Simulation summary

Formula  Symmetry  Case  experiment  Theory  Remark  Static dielectric constant ε0
orthorhombic BaSi2  -  +1% uniaxial strain along [001]  -  r2SCAN  doubtful  17.4
Y2Cu2Te3S  Cm  -  -  r2SCAN  doubtful  17.3
MgTe  F-43m  +6.75% shear strain between [001] and [110]  unstrained MgTe (β, wurtzite, P63mc): static permittivity 6.1  r2SCAN  -  7.3
HfTiGe2C4  P3m1  -  -  r²SCAN+D3(BJ)  -  16.7
C  Fd-3m  +2.25% shear strain between [001] and [110]  unstrained C (Fd-3m): static permittivity 5.7 (roughly)  LDA  -  5.8
Na2CdO2  I4/mmm  -  -  PBEsol  -  7.4
Cs2VOF5  I4mm  -  -  r²SCAN+D3(BJ)-ATM  -  5.7
Na2AgF3  Immm  -  -  r2SCAN  -  6.8
Sr2AlVO6  Fm-3m  -  -  r2SCAN  -  40.2
In2Ga4AlP7  Imm2  -1% uniaxial strain along [100]  -  PBEsol  doubtful  12.8
Sr2Sb2O7  Imma  -2.4% biaxial strain in the (001) plane, other dimensions held  -  PBEsol  -  13.5
Al2CS  P-4m2  -  -  PBEsol  -  10.8